Simulation summary

CCaCuN (space group P4/nmm) was studied in SCAN, where its volume per atom equals 12 A^3/atom.
TiFe2Co2Au (space group Imm2) (+1% biaxial strain in the (001) plane) was studied in DFT (r2SCAN) (remark: doubtful), where its electronic DOS in a window of about ±0.2 eV centered on the Fermi energy equals 0.573 states/eV per atom, its spin polarisation in the vicinity of the Fermi level equals -34.07 %, its maximum site-projected spin moment equals 2.823 Bohr magnetons, its strain-induced change in total energy equals 2.103 meV atom⁻¹ and its average of the two in-plane principal stresses (tension taken as positive) equals 2.460 GPa.
Within r2SCAN+D3(BJ), Sb2Se2Te (space group R-3m) (-2% uniaxial strain along [11-20]) is found to have a mean transverse strain ε_trans of 0.675 %.
Ba3F8Ra (space group Pm-3m) was studied in PET-MAD-S 1.6+D3(BJ) (machine-learned potential), where its Voigt–Reuss–Hill shear modulus equals 26.83 GPa, its isotropic Young's modulus in the Voigt–Reuss–Hill (VRH) scheme equals 70.19 GPa, its highest zone-center phonon frequency of the computed cell equals 310.4 cm⁻¹, its mixing energy relative to RaF2 and BaF2 in the Fm-3m structure equals -11.96 meV atom⁻¹, its ν_VRH equals 0.308 and its polycrystalline P-wave velocity equals 4.222 km/s.
CaHf3O8Sr (space group Cm) was studied in DFT (r2SCAN), where its average bond length from Ca to its 6 closest atoms equals 2.431 Å and its average bond length from Sr to its 6 closest atoms equals 2.514 Å.
Within HISS, TiIrRhSn (space group I-4m2) is found to have a calculated bandgap energy of 0.0 eV.
Within PET-MAD-S 1.6 (machine-learned potential), AuFRaSe (space group P4/nmm) is found to have a lowest ω_opt(Γ) (< 0 if imaginary) of -52.68 cm⁻¹.
Au2BaSe4Sn (space group I222) was studied in PET-OMat-S (machine-learned potential), where its B0 equals 25 GPa.
W3NbC4 (space group Amm2) was studied in hybrid DFT (HSE06), where its volume per atom equals 11 A^3/atom.
Within DFT (r2SCAN), CdMg2O4Zn (space group R-3m) (uniaxially strained by +3% along [0001]) is found to have a strain-induced change in total energy of 7.852 meV atom⁻¹ and a uniaxial tensile stress (negative in compression) of 8.226 GPa.
Cd2HgMgS4 (space group I-42m) ((001) biaxial strain, ε = -0.5%) was studied in hybrid DFT (HSE06), where its calculated bandgap energy equals 2.2 eV.
NiSn2 (space group Fm-3m) was studied in DFT (r2SCAN), where its enthalpy of formation equals -0.1 eV/atom.
Within DFT (r2SCAN), CaClInO2 (space group C2/m) is found to have a calculated lowest direct band-gap energy E_dir of 3.698 eV.
Within DFT (LDA), MgPd2Sn (space group Fm-3m) (remark: without LO-TO splitting) is found to have a highest optical phonon frequency at Γ of 254 cm⁻¹.
Within SevenNet-0 (machine-learned potential), SrCaPt2Ga (space group Imm2) (-1.5% biaxial strain in the (010) plane) is found to have a strain-induced change in total energy of 2.344 meV atom⁻¹ and an average of the two in-plane principal stresses (tension taken as positive) of -1.098 GPa.
Within DD-PBE0, Ba2BiLaO6 (space group R-3) is found to have a calculated lowest direct band-gap energy E_dir of 4.322 eV. Experimentally, Ba2BiLaO6 (C2/m) has a band gap of 1.6 eV (optical absorption).
I2KTl (space group R3m) (uniaxially strained by +3% along [11-20]) was studied in SG4 (remark: without LO-TO splitting), where its highest optical phonon frequency at Γ equals 104 cm⁻¹.
BeS2Zn (space group Pmc2_1) was studied in PET-OMAD-S+D3(BJ) (machine-learned potential), where its enthalpy of formation equals -1.0 eV/atom.
CaO6Pb2Pt (space group Cmmm) (uniaxially strained by +4.5% along [100]) was studied in DFT (PBEsol) (remark: doubtful: the average over energy may be far from the value at the Fermi level itself, and can even change the other way), where its electronic DOS in a window of about ±0.2 eV centered on the Fermi energy equals 0.290 states/eV per atom.
Ag2CdHfSe2Te2 (space group Fmm2) was studied in BEEF-vdW, where its volume per atom equals 32 A^3/atom.
Ir2Ni (space group P-3m1) (+2% uniaxial strain along [11-20]) was studied in r2SCAN+rVV10, where its electronic DOS in a window of about ±0.2 eV centered on the Fermi energy equals 1.089 states/eV per atom, its average vF equals 4.466 10⁵ m/s, its spin polarisation in the vicinity of the Fermi level equals -21.83 %, its maximum site-projected spin moment equals 0.518 Bohr magnetons, its strain-induced change in total energy equals 7.635 meV atom⁻¹ and its uniaxial tensile stress (negative in compression) equals 9.036 GPa.
Within DFT (PBEsol), Al3P2As (space group P3m1) is found to have an elastic stiffness c13 of 43.13 GPa, an elastic stiffness c33 of 158.1 GPa, an elastic stiffness c44 of 38.61 GPa, a ν_VRH of 0.272, a Vickers hardness (empirical model) of 6.635 GPa and a polycrystalline P-wave velocity of 7.021 km/s.
CdAs2 (cadmium diarsenide) (space group I4_122) ((110)-plane biaxial strain: -4.5%, cell clamped out of plane) was studied in DD-r2SCANH, where its calculated bandgap energy equals 1.3 eV. Measurements on unstrained CdAs2 (I4122) find a band gap of 1.0 eV (approximate value, crystalline).
Within AM05, AlAsIn3N2P (space group P1) (remark: doubtful: it includes the strain energy of another functional's geometry) is found to have a mixing energy relative to In4N2PAs and Al4N2PAs in the I-4 structure of -3.846 meV atom⁻¹.